Computed values

Compound	Space group	System	Method	Remark	Top optical phonon [cm-1]	measured
PbMn4Nb	F-43m, cubic	-	HSE12s	without LO-TO splitting	332	-
Sr3Ba3As2PBr3	Cm, monoclinic	(010) plane strained biaxially by +1.2%	DFT-PBEsol	without LO-TO splitting	213	-
Rh3HfB	Pm-3m, cubic	-	hybrid DFT (HSE06)	without LO-TO splitting	554	-
Mo5Lu	P4/mmm, tetragonal	-	PET-OMAD-S (machine-learned potential)	without LO-TO splitting	250	-
GaSc6N7	Immm, orthorhombic	-	hybrid DFT (HSE06)	without LO-TO splitting	699	-
V4Ba5O15	P-3m1, trigonal	-	DFT-PBEsol	without LO-TO splitting	863	-
BeSr2Sb2	Cmc2_1, orthorhombic	-	DFT (r2SCAN)	without LO-TO splitting	485	-
tetragonal strontium carbide	-	(110) plane strained biaxially by -1.2%	DFT-PBEsol	without LO-TO splitting	1876	unstrained SrC2 (I4/mmm): highest zone-centre phonon 1847 cm⁻¹ (powder, Raman)
Hf2ZrRh	P4/mmm	-	SevenNet-0 (machine-learned potential)	without LO-TO splitting	98	-
Rh4Sn3Pb5	P-43m	-	DFT-PBEsol	without LO-TO splitting	158	-
Na4H2ClBr	P2/m, monoclinic	under 6 GPa	hybrid DFT (HSE06)	without LO-TO splitting	836	-
Sn2CGe	R3m	-	DFT-PBEsol	without LO-TO splitting	557	-
IrRh7	Fm-3m	-	GFN1-xTB (tight binding)	without LO-TO splitting	200	-
Nb2TiCN2	I4/mmm, tetragonal	-	MACE-MPA-0 (machine-learned potential)	without LO-TO splitting	611	-
ordered Mg0.5Cd0.5Se	Cm, monoclinic	under 1 GPa	DFT (r2SCAN)	without LO-TO splitting	300	-
Au4ZrS4	I-42m	-	DFT (LDA)	without LO-TO splitting	379	-
ordered GaP0.4As0.6	C2, monoclinic	in the In5P2As3 lattice	DFT-PBEsol	without LO-TO splitting	263	-
AlInSc2N4	C2/m, monoclinic	-2.4% axial strain along [100] at fixed cross-section	DFT-PBEsol	without LO-TO splitting	666	-
TaZr2S6	P-3m1	-	rVV10	without LO-TO splitting	349	-
3C-silicon carbide	F-43m, cubic	-	DFT-PBEsol	without LO-TO splitting	786	highest zone-centre phonon 797.5 cm⁻¹ (3C (zinc blende), 292 K, FTIR reflectance)
Ti2ZrVGe2	P-4m2	-	DFT (LDA)	without LO-TO splitting	320	-
InGaS2	P21/m	+2.4% biaxial strain in the (010) plane	DFT (r2SCAN)	without LO-TO splitting	421	-
BiCuAg	I4mm, tetragonal	-	hybrid DFT (HSE06)	doubtful: differences from other cells or methods may come from unequal k-meshes, smearings or other settings; without LO-TO splitting	129	-
SnNbTi2	P4/mmm, tetragonal	-	DFT-PBEsol	without LO-TO splitting	258	-
Hf2GeTiO8	Cmmm, orthorhombic	-	DFT-PBEsol	without LO-TO splitting	799	-
Zn3Cd2MgTe6	Pmm2, orthorhombic	-	DFT-PBEsol	without LO-TO splitting	287	-
AlGa2P2As	Cm, monoclinic	-	DFT (LDA)	without LO-TO splitting	438	-
V2Se	P4/nmm, tetragonal	in the V2Te lattice	HSE06+D3(BJ)	without LO-TO splitting	337	-
D03 triiron aluminide	-	(111) plane strained biaxially by +2.4%	DFT-PBEsol	without LO-TO splitting	371	-
Ca3Si5	P-62m, hexagonal	-	DFT-PBEsol	without LO-TO splitting	441	-
AuNb7	P4/mmm, tetragonal	under 16 GPa	GFN1-xTB (tight binding)	doubtful: it relaxed to a cell whose proportions differ from the given one's by over 8%; without LO-TO splitting	287	-
Al2MgGeN4	Pm, monoclinic	-	SevenNet-0 (machine-learned potential)	without LO-TO splitting	817	-